Calculated properties

At the HSE06 level, La2 Na1 O5 S1 Ta1 in #7 shows a calculated energy gap of 4.85 eV.

At the HSE06 level, 2H-ScCuO2 in P63/mmc shows a calculated energy gap of 3.88 eV. In the lab, ScCuO2 (phase not stated) shows an optical gap of 3.3 eV.

According to r2SCAN, Ga4 Sr1 Y1 in #216 has a calculated energy gap of 0.00 eV.

According to HSE06, full-Heusler TaFe2Al in #225 (under biaxial strain of +1.6% in the (110) plane) has a calculated energy gap of 1.55 eV.

At the HSE06+D3(BJ) level, germanium phosphide (GeP) in #164 (with the lattice vectors of SiP) shows a calculated energy gap of 0.00 eV. Experimentally, unstrained GeP (C2/m) has a band gap of 0.9 eV.

At the HSE06 level, La4Pt2SiGe5 in Fmm2 shows a calculated energy gap of 0.00 eV.

At the r2SCAN level, chalcopyrite zinc silicon phosphide shows a calculated energy gap of 1.56 eV. Experimentally, it has a band gap of 2.07 eV (chalcopyrite, 298 K, pseudodirect, possibly indirect).

According to HSE06, Cu2 Ge1 Hg1 Se1 Te3 in #8 (remark: doubtful) has a calculated energy gap of 0.31 eV.

At the PBEsol level, Cd4 Mg1 S5 in #160 shows a calculated energy gap of 1.26 eV.

According to HSE06+D3(BJ), F2 O1 Te1 in #29 has a calculated energy gap of 4.73 eV.

At the HSE06 level, B1 La1 Pd1 Rh2 in #123 shows a calculated energy gap of 0.00 eV.

At the WC level, In2GaAlAs4 in P3m1 (on the lattice of In2GaAlP4) shows a calculated energy gap of 0.27 eV.

At the HSE06+D3(BJ) level, At2 Hg1 in #36 shows a calculated energy gap of 2.01 eV.

According to HISS, Ca3Mg in Pm-3m has a calculated energy gap of 0.00 eV.

According to HISS, TaW3Ni2 in Fmm2 has a calculated energy gap of 0.00 eV.

At the DSH level, Br5 Cd1 I1 Sn2 in #8 shows a calculated energy gap of 3.74 eV.

According to LDA, I1 O6 Pt1 Rb1 in #149 (under biaxial strain of +1.6% in the (11-20) plane) has a calculated energy gap of 1.98 eV.

At the r2SCAN level, Mg1 O1 Sc2 in #166 shows a calculated energy gap of 0.00 eV.

According to PBEsol, Al4 In3 P7 in #160 has a calculated energy gap of 1.22 eV.

At the HSE06+D3(BJ) level, As2 In4 P1 Sb1 in #160 shows a calculated energy gap of 0.00 eV.

According to HSE06, As1 Au1 Te4 in #12 (under uniaxial strain of +0.75% in the [100] direction) has a calculated energy gap of 0.00 eV.

At the r2SCANh+SOC level, Al7 As5 P1 Sb1 in #160 (with the lattice vectors of Ga7PAs5Sb) shows a calculated energy gap of 0.94 eV.

According to HSE06, Bi1 Cs2 P1 Sr2 in #99 (under biaxial strain of +3% in the (100) plane) has a calculated energy gap of 1.29 eV.

At the PBEsol level, Cs1 S2 Sc1 in #194 (at 3 GPa) shows a calculated energy gap of 1.41 eV.